Computed values

Fr6O2IBr [P-6m2]; MS-PBEl; average volume per atom 46 Å^3/atom
Ga2Al3Bi5 [I-4m2]; HSE; average volume per atom 32 Å^3/atom
palmierite-type Ba$_{3}$O$_{8}$V$_{2}$, biaxial ε$_{∥}$ = -1%, (0001) plane; PET-OMat-S (machine-learned potential); average volume per atom 16 Å^3/atom [measured: unstrained Ba3O8V2 (R-3m): volume = 15.88 Å³/atom (diffraction)]
La5YSc2O12 [P1]; GGA-PBEsol; average volume per atom 16 Å^3/atom